Simulation summary

Compound  Symmetry  Method  Result  expt.
AgAlSnSe4  I-4, No. 82  HSE06  theoretical least direct gap 2.09 eV; theoretical band gap with spin-orbit coupling 1.97 eV  AgAlSnSe4 (tetragonal): band gap = 1.85 eV
SnIF  Pmn21, No. 31  r2SCAN+rVV10  theoretical least direct gap 2.10 eV  -
InSbO4 (indium antimonate)  I41md, No. 109  HSE06  theoretical least direct gap 2.31 eV; density 6.82 g/cm³; energy above competing phases 40 meV/atom  InSbO4 (tetragonal, P42/mnm): density = 6.89 g/cm³ (calculated from lattice parameters)
RuOCl2  Immm, No. 71  HSE06  theoretical least direct gap 2.18 eV  -
Li2Mo2O7 (lithium dimolybdate)  C2/m, No. 12  HSE06  theoretical least direct gap 4.46 eV  -
SrZrN2  P4/nmm, No. 129  r2SCAN  theoretical least direct gap 1.70 eV  -
Li2MgGeO4 (lithium magnesium germanate)  P4122, No. 91  HSE06  theoretical least direct gap 5.84 eV  Li2MgGeO4 (orthorhombic Pmn2_1, Pmn21): band gap = 5.47 eV (powder, 300 K, diffuse reflectance spectroscopy)
CsPaO3  Pm-3m, No. 221  HSE06  theoretical least direct gap 4.93 eV  -
RbYSnF6  P21/m  r2SCAN  theoretical least direct gap 4.96 eV  -
Cd2B2O5 (cadmium pyroborate)  P-1, No. 2  HSE06  theoretical least direct gap 4.38 eV  -
Cs2PbI2Br2  I4/mmm, No. 139  HSE06  theoretical least direct gap 2.66 eV; theoretical band gap with spin-orbit coupling 1.79 eV  -
Li2ThP2  P-3m1, No. 164  r2SCAN  theoretical least direct gap 1.71 eV  -